Simulation summary

Task: estimate the revPBE+D3(BJ) result for tetragonal MgGeO2 (P4mm).
Answer: electron effective mass 0.71 m_e

Q: What does Tersoff (force field) give for trigonal SiGe (P3m1) ([1-100] axis strained uniaxially by -1%)?
A: The E_strain is 0.973 meV per atom and the stress along the uniaxial loading direction (positive for tension) is -1.457 GPa.

Task: estimate the rev-vdW-DF2 result for orthorhombic BN (Fmm2) ((010)-plane biaxial strain: +3%) (remark: without LO-TO splitting).
Answer: ω_max(Γ) 1187 cm-1
In experiments on unstrained BN (hexagonal, AA' stacking, P63/mmc), the highest zone-centre phonon is 1366 cm⁻¹ (Raman spectroscopy).

Task: estimate the GGA-PBE result for rhombohedral Dy2Fe11Co6C3 (R-3m).
Answer: a 8.580 Å and lattice parameter c 12.36 Å

Q: What does r²SCAN give for tetragonal ThRh2Si2 (I4/mmm)?
A: The DOS within ~0.2 eV of EF is 0.498 states/eV per atom.

Task: estimate the GGA-PBE result for orthorhombic SnSi3O8 (Cmmm) (under biaxial strain of +2% in the (001) plane, other dimensions fixed).
Answer: avg. NN distance rNN 1.828 Å, min. O–1NN distance 1.781 Å and longest O–X distance (X = first-shell neighbor) 2.220 Å

Task: estimate the HSEsol result for Hf2ZrTiO8 (Cmmm).
Answer: calculated band gap Eg 4.1 eV

Q: What does rVV10 give for tetragonal Sr2CuCl4I2 (I4/mmm) (under an applied pressure of 1.5 GPa)?
A: The DOS within ~0.2 eV of EF is 0.374 states/eV per atom.